DFT results

| Crystal | Space group | System | measured | Method | Remark | Result |
|---|---|---|---|---|---|---|
| Sc5InN6 | P2/m | - | - | DFT-r2SCAN | - | frequency of the lowest Γ-point optical mode (negative values denote imaginary frequencies) 128.4 1/cm |
| Sn2NiAg5 | Pmm2 | - | - | DFT-PBEsol | - | E_f -0.01 eV per atom |
| FeMgPbH6 | F-43m | under 4 GPa pressure | - | DFT-PBEsol | - | cell volume per atom 8.6 A^3/atom |
| NbZr2N3 | Immm | - | - | rev-vdW-DF2 | - | density of states within about 0.2 eV of the Fermi energy 0.359 states/eV per atom |
| GeSc2Te4 | - | sheet, +1.6% uniaxial strain along a shortest lattice vector | - | WC | - | mh* (harmonic average over directions) 0.230 m_0 |
| Te | Pm-3m | +3% shear strain between [110] and [001] | - | DFT-PBEsol | - | strain energy 0.177 meV per atom; shearing stress (τ) 0.120 GPa |
| InYN2 | Pm | - | - | PET-OMat-S (machine-learned potential) | - | E_f -0.77 eV per atom |
| Al4GaP4Sb | Cm | -4.5% biaxial strain in the (001) plane, other dimensions held | - | DFT-PBE | - | strain energy 53.21 meV per atom; avg. in-plane stress (+ = tension) -9.192 GPa |
| B1 sodium fluoride | - | - | volume 12.44 Å³/atom (303 K, diffraction) | PBE+D3 | - | cell volume per atom 12.7 A^3/atom |
| molybdenum | - | under 20 GPa pressure | Mo (Im-3m) at ambient pressure: volume 15.58 Å³/atom (diffraction) | DFT-PBE | - | cell volume per atom 14.7 A^3/atom |
| AlB2-type TaB2 | P6/mmm | - | a = 3.085 Å (hexagonal), density 12620 kg/m³ (hexagonal) | DFT-PBE | - | a-axis length 3.098 Å; unit-cell edge length c 3.328 Å; theoretical density 12.16 g cm⁻³; average nearest-neighbor distance 2.007 Å; minimum first-shell coordination distance d_min of Ta 2.443 Å; maximum first-shell bond length around tantalum 2.443 Å |
| TlZnScC2 | P-4m2 | - | - | RPBE | doubtful | density of states within about 0.2 eV of the Fermi energy 0.269 states/eV per atom |